Simulation summary

Q: What does MACE-MPA-0 (machine-learned potential) give for lead titanate (PbTiO₃) (No. 38)?
A: The volume is 13 Å3/atom.
Experimentally, PbTiO3 (P4mm) has a volume of 12.68 Å³/atom (298 K, diffraction).

Q: What does PET-OMat-S (machine-learned potential) give for Al₃GaIn₄N₈ (No. 8) ((001) in-plane biaxial strain of +1%)?
A: The elastic strain energy is 2.279 meV per atom and the mean biaxial stress (tension positive) is 2.670 GPa.

Q: What does PBE give for Ba2SnTiO6 (P4/mmm) (-2% biaxial strain in the (001) plane)?
A: The lattice constant a is 4.037 angstrom, the c is 8.316 angstrom, the calculated density is 6.583 g/cm^3, the mean nearest-neighbor separation is 2.178 angstrom, the shortest Ba nearest-neighbour distance is 2.851 angstrom and the longest center-to-vertex distance in the Ba coordination polyhedron is 2.945 angstrom.

Q: What does HSE06@PBE give for WMoO₆ (No. 99) (+2.4% (110) biaxial strain, out-of-plane dimension fixed) (remark: doubtful: the cells may differ in a second way, such as a distortion that only some of them made, so their differences needn't come from the stated change)?
A: The calculated electronic band gap is 1.4 eV.

Q: What does GLLB-SC give for Al₂BN₃ (No. 186) (at 12 gigapascals)?
A: The calculated electronic band gap is 7.2 eV.

Q: What does PBE give for Li6CdCl8 (Fm-3m)?
A: The calculated electronic band gap is 4.2 eV.

Task: estimate the r2SCAN result for In₂Cu (No. 225).
Answer: calculated density 7.797 g/cm^3, mean nearest-neighbor separation 2.727 angstrom, lattice constant a 6.298 angstrom and average Cu-site bond length (8 nearest neighbors) 2.727 angstrom

Q: What does PBEsol give for elpasolite AlLiNa₂H₆ (uniaxially strained by +2% along [110], zero transverse strain) (remark: doubtful)?
A: The harmonic average of the effective mass of holes over crystal directions is 0.602 m₀.

Q: What does r2SCAN+rVV10 give for monoclinic indium monoselenide (No. 12) ((001) in-plane biaxial strain of +1.2%)?
A: The elastic strain energy is 1.555 meV per atom and the mean biaxial stress (tension positive) is 0.749 GPa.

Task: estimate the PBEsol result for tungsten trioxide (WO₃) (No. 221) (uniaxially strained by -3% along [110], zero transverse strain) (remark: doubtful).
Answer: lowest zone-center optical phonon frequency (negative if imaginary) -328.7 1/cm

Q: What does PET-OMat-S (machine-learned potential) give for cubic Rb3Bi (Fm-3m) (+1.5% uniaxial strain along [111])?
A: The volume is 48 Å3/atom.

Task: estimate the PW91 result for antimony tetroxide (SbO₂) (No. 225).
Answer: formation enthalpy -0.9 eV per atom
Experimentally, Sb2O4 (phase not stated) has a formation enthalpy of -209 kcal/mol, or -1.51 eV/atom.

Task: estimate the PBE result for antifluorite sodium sulfide ((001) in-plane biaxial strain of +1%).
Answer: elastic strain energy 0.491 meV per atom and mean biaxial stress (tension positive) 0.597 GPa

Q: What does rev-vdW-DF2 give for TlAuAsCl (No. 156) (at 3 gigapascals)?
A: The calculated electronic band gap is 0.0 eV.

Task: estimate the PBEsol result for NiPd (No. 59).
Answer: lowest zone-center optical phonon frequency (negative if imaginary) 118.4 1/cm

Task: estimate the PBE result for SiGe (No. 166) (uniaxially strained by +3% along [11-20], zero transverse strain).
Answer: elastic strain energy 8.949 meV per atom and uniaxial stress (+ tensile, − compressive) 4.236 GPa

Task: estimate the r2SCAN result for Ni₆CoMn (No. 123).
Answer: density of states N(E) averaged over approximately EF ± 0.2 eV 0.855 states/eV per atom, degree of spin polarisation around EF -65.76 % and max. atomic spin moment ms 3.631 μB

Task: estimate the mBJ result for SnZrPb₂O₆ (No. 25) (uniaxial [100] strain of -1.5%).
Answer: CBM effective mass 0.40 m₀

Q: What does PBE give for Co₆MoTa (No. 123) (at 7.5 gigapascals)?
A: The calculated electronic band gap is 0.0 eV.

Q: What does PBE give for 15R-zinc sulfide (No. 160) (uniaxially strained by +1% along [1-100], zero transverse strain)?
A: The elastic strain energy is 0.557 meV per atom and the uniaxial stress (+ tensile, − compressive) is 1.143 GPa.

Task: estimate the HSEsol result for ZrSSe (C2/m) (on the lattice of SnSSe).
Answer: calculated smallest valence-to-conduction band gap at the same k-point 1.251 eV

Q: What does PET-OMat-S (machine-learned potential) give for Ni₃Co₂Fe₄Mn (No. 99)?
A: The formation enthalpy is 0.0 eV per atom.

Q: What does PET-MAD-S 1.6 (machine-learned potential) give for AlInNSb (No. 156)?
A: The volume is 22 Å3/atom.

Q: What does LDA give for Al₂Ga₂P₃As (No. 6) (+3.6% (100) biaxial strain, out-of-plane dimension fixed)?
A: The harmonic average of the effective mass of holes over crystal directions is 0.198 m₀.

Task: estimate the LDA result for CuAl (No. 123).
Answer: volume 13 Å3/atom
Measurements on CuAl (C2/m) find a volume of 14.03 Å³/atom (diffraction).

Task: estimate the MACE-MPA-0 (machine-learned potential) result for K4CrPtF12 (R-3m) (+0.5% biaxial strain in the (0001) plane).
Answer: volume 18 Å3/atom

Q: What does r2SCAN give for VFeAu₂F₇ (No. 74)?
A: The magnetic moment per atom is 0.6 μ_B/atom.

Q: What does PBE give for ScInN₂ (No. 12) (with the lattice vectors of YScN₂)?
A: The calculated electronic band gap is 1.0 eV.

Task: estimate the HSE06@PBE result for TaSbO5 (P2/m).
Answer: calculated smallest valence-to-conduction band gap at the same k-point 2.810 eV

Q: What does PBE give for B1 indium nitride (uniaxially strained by +1.6% along [001], zero transverse strain)?
A: The elastic strain energy is 2.264 meV per atom and the uniaxial stress (+ tensile, − compressive) is 3.636 GPa.

Task: estimate the LDA result for AlInP₂ (No. 160) (uniaxial [11-20] strain of +1.2%).
Answer: CBM effective mass 0.37 m₀

Task: estimate the r2SCAN result for H₄MnO₂BrCl (No. 8) (uniaxial [010] strain of +1%) (remark: doubtful).
Answer: CBM effective mass 2.39 m₀